[PET-MAD-S 1.6 (machine-learned potential)] PbAgSi [P63/mmc] (remark: without LO-TO splitting): top optical phonon = 212 cm-1
[GGA-PBEsol] SbGaPAs [Pmm2] (remark: without LO-TO splitting): top optical phonon = 315 cm-1
[PET-OMat-S (machine-learned potential)] antifluorite PbMg2, (001) biaxial strain, ε = +1.5% (remark: without LO-TO splitting): top optical phonon = 197 cm-1
[BKS (force field)] SiO2 [Pna21], uniaxially strained by +0.8% along [001] (remark: doubtful: it relaxed to a cell whose proportions differ from the given one's by over 8%; without LO-TO splitting): top optical phonon = 1262 cm-1; vs expt.: unstrained SiO2 (P42/mnm): highest zone-centre phonon = 966.2 cm⁻¹ (Raman)